Task: estimate the rVV10 result for 3R graphite (carbon).
Answer: atomic volume 9 Å^3/atom
Experimentally, it has a volume of 8.74 Å³/atom (diffraction).

Q: What does SevenNet-0+D3(BJ) (machine-learned potential) give for GaGeTe (space group R-3m)?
A: The atomic volume is 28 Å^3/atom.

Q: What does DFT-PBEsol give for AlIn3N4 (space group Pm-3m, cubic)?
A: The atomic volume is 12 Å^3/atom.

Task: estimate the DFT-PBEsol result for Cs2SiAs2 (space group Ibam, orthorhombic).
Answer: atomic volume 35 Å^3/atom
Experiment gives Cs2SiAs2 (Ibam) a volume of 35.06 Å³/atom (diffraction).

Q: What does DFT-PBE give for BaSrTiSnO6 (space group Pmmm, orthorhombic)?
A: The atomic volume is 13 Å^3/atom.

Task: estimate the DFT-r2SCAN result for Mo3Co3SnGeSi2 (space group Pm, monoclinic).
Answer: atomic volume 15 Å^3/atom

Q: What does MACE-MPA-0 (machine-learned potential) give for ZrSi2O6 (space group C222, orthorhombic)?
A: The atomic volume is 17 Å^3/atom.

Q: What does PET-MAD-S 1.6 (machine-learned potential) give for Y3Ag3PbSi2 (space group P-6)?
A: The atomic volume is 21 Å^3/atom.

Task: estimate the DFT (LDA) result for Ga4SbP3 (space group P-43m).
Answer: atomic volume 22 Å^3/atom

Task: estimate the DFT (LDA) result for NbVN2 (space group P3m1, trigonal).
Answer: atomic volume 11 Å^3/atom

Task: estimate the DFT (LDA) result for Al2NP (space group P3m1, trigonal).
Answer: atomic volume 15 Å^3/atom

Task: estimate the PET-OMat-S+D3(BJ) (machine-learned potential) result for KMgAs (space group P4/nmm, tetragonal).
Answer: atomic volume 26 Å^3/atom